First-principles data

CoRuSi₂ (space group P4mm); PBEsol; mean atomic volume 12.0 Å^3/atom
Mo4InSe8 (space group F-43m); PET-OMat-S (machine-learned potential); mean atomic volume 21.7 Å^3/atom
TiNbAlC (space group P6̄m2), ε_biax = +0.8% in the (0001) plane; rev-vdW-DF2; mean atomic volume 14.3 Å^3/atom
delta-TaN (space group Fm-3m); PBEsol; mean atomic volume 10.5 Å^3/atom [experiment: TaN (P6/mmm): volume 11.31 Å³/atom (diffraction)]
In₅AlAs₆ (space group Cm), -1.5% uniaxial strain parallel to [100]; PBE; mean atomic volume 28.3 Å^3/atom
WMoS₃Se (space group P3m1), ε_biax = -1% in the (0001) plane; PBE+D3(BJ); mean atomic volume 17.6 Å^3/atom
CoNiB (space group Ima2); MACE-MPA-0 (machine-learned potential); mean atomic volume 8.7 Å^3/atom
zinc-blende InSb (space group F-43m); PBEsol+D3(BJ); mean atomic volume 33.5 Å^3/atom [experiment: volume 34.12 Å³/atom (diffraction)]
Pt₅InP (space group P4/mmm), ε_biax = +1.5% in the (001) plane; PBEsol; mean atomic volume 15.8 Å^3/atom
ordered RuGe₀.₇₅Sn₀.₂₅ (space group R3); PBE; mean atomic volume 15.4 Å^3/atom
YSc₂In₂N₅ (space group R3m), -0.75% uniaxial strain parallel to [112̄0]; PBEsol; mean atomic volume 12.3 Å^3/atom
TiIn₃O₆ (space group R3); SevenNet-l3i5 (machine-learned potential); mean atomic volume 12.8 Å^3/atom
Si₅C₃Ge₂ (space group I4̄m2), under an applied pressure of 3 GPa; PBE; mean atomic volume 13.8 Å^3/atom
RhCo (space group P6̄m2); SevenNet-l3i5 (machine-learned potential); mean atomic volume 12.6 Å^3/atom
SnSi₅Ge₆ (space group C2); PBE; mean atomic volume 23.3 Å^3/atom
ordered Si₀.₇₅Ge₀.₂₅O₂ (space group Immm); rigid-ion Morse (force field); mean atomic volume 8.6 Å^3/atom
Pb3HfTi2O9 (space group Cmmm); BLYP; mean atomic volume 13.7 Å^3/atom
Co₃NiCu₃Ag (space group P6̄m2); PET-OMat-S (machine-learned potential); mean atomic volume 12.1 Å^3/atom
LiAsSe₂ (space group C2/m), starting from the P1̄ structure; PBE+D3; mean atomic volume 21.2 Å^3/atom [experiment: LiAsSe2 (Cc): volume 21.74 Å³/atom (100 K, diffraction)]
HfZrN (space group Pm), ε_biax = +0.75% in the (001) plane; PBEsol; mean atomic volume 15.5 Å^3/atom
ordered Sn₀.₂Si₀.₃Ge₀.₅ (space group R3m), -0.75% uniaxial strain parallel to [0001]; PBE; mean atomic volume 24.9 Å^3/atom
Ba₅Bi₃ (space group P6₃/mcm); PET-OMat-S (machine-learned potential); mean atomic volume 46.6 Å^3/atom
Al2TaNbO8 (space group C222), at 3 GPa; PET-OMAD-S+D3(BJ) (machine-learned potential); mean atomic volume 11.1 Å^3/atom
B₂NP (space group P3m1), -1% uniaxial strain parallel to [11̄00]; MACE-MPA-0 (machine-learned potential); mean atomic volume 9.0 Å^3/atom
AlGaPAs (space group Pmc2₁); CHGNet 0.3.0 (machine-learned potential); mean atomic volume 22.1 Å^3/atom
La₄LuSc₃O₁₂ (space group P1̄), -1% uniaxial strain parallel to [001]; PET-MAD-S 1.6 (machine-learned potential); mean atomic volume 13.5 Å^3/atom
ZrTi2N3 (space group I4/mmm); r2SCAN; mean atomic volume 10.5 Å^3/atom
Ba₂ZrTiO₆ (space group P4/mmm), ε_biax = +2% in the (110) plane; PBEsol; mean atomic volume 14.0 Å^3/atom
hcp Cd (space group P63/mmc); PBE; mean atomic volume 23.3 Å^3/atom [experiment: volume 21.59 Å³/atom (diffraction)]
BAlP₂ (space group P3m1); PET-OMat-S (machine-learned potential); mean atomic volume 16.1 Å^3/atom
SnPbSTe (space group R3m); PET-OMAD-S (machine-learned potential); mean atomic volume 36.1 Å^3/atom
CsRbCd₂F₆ (space group Fm3̄m), +2% uniaxial strain parallel to [111]; PW91; mean atomic volume 18.6 Å^3/atom